Simulation summary

| formula | symmetry | case | functional | result | experimental value |
|---|---|---|---|---|---|
| rhombohedral Mg2PBr | #160 | - | SevenNet-l3i5+D3(BJ) (machine-learned potential) | enthalpy of formation -0.8 eV atom⁻¹ | - |
| trigonal TiSn2S5Se | #156 | - | PBE+D3(BJ) | unit-cell edge length a 3.598 angstrom; lattice constant c 17.29 angstrom; ρ 4.493 g/cm³; average nearest-neighbor distance 2.538 angstrom; minimum distance from Ti to its nearest neighbors 2.435 angstrom; longest center-to-vertex distance in the Ti coordination polyhedron 2.597 angstrom | - |
| tin(II) oxide (SnO) | - | freestanding sheet | HSE06@PBE | calculated band-gap energy 3.4 eV | - |
| orthorhombic Na2ZnSe2 | #72 | lattice parameters set to Na2ZnS2 values | HSE06@PBE | calculated band-gap energy 3.0 eV | unstrained Na2ZnSe2 (Ibam): band gap = 2.9 eV (powder, diffuse reflectance) |
| Ba2ZrPbO6 | P4/mmm | - | GGA-PBE | volume 16 Å³ per atom | - |
| tetragonal BaPd2PAs | #99 | under +4.5% shear between [001] and [100] | revPBE | density of states N(E) averaged over approximately E_F ± 0.2 eV 0.363 states/eV per atom | - |
| orthorhombic ZrPdSi2 | #31 | +1% uniaxial deformation along [001] | GGA-PBEsol | density of states N(E) averaged over approximately E_F ± 0.2 eV 0.277 states/eV per atom; strain energy per atom 0.959 meV/atom; longitudinal stress in uniaxial tension (+) or compression (−) 1.978 GPa | - |
| tetragonal NbPdGe | #129 | lattice parameters set to VPdGe values | r²SCAN | average nearest-neighbor distance 2.482 angstrom; average distance from the Nb site to its 12 nearest neighbors 2.722 angstrom | - |